rutile TiO₂ (at a pressure of 4.5 GPa) was studied in RPBE+U, where its atomic volume equals 11.0 Å^3/atom. In experiments on TiO2 (P42/mnm) at ambient pressure, the volume is 10.38 Å³/atom (diffraction).
Within WC, a sheet of TaWTe4 is found to have a density of states N(E) averaged over approximately E_F ± 0.2 eV of 0.689 states/eV per atom.
Y2AlGaO6 (R3) was studied in r2SCAN, where its calculated E_g (direct) equals 4.377 eV.
Within r2SCAN, trigonal Co-Pd compound Co₂Pd (P3̄m1) (biaxial ε_∥ = -3%, (0001) plane) is found to have a softest optical mode frequency at q = 0 (negative if unstable) of 92.71 cm^-1.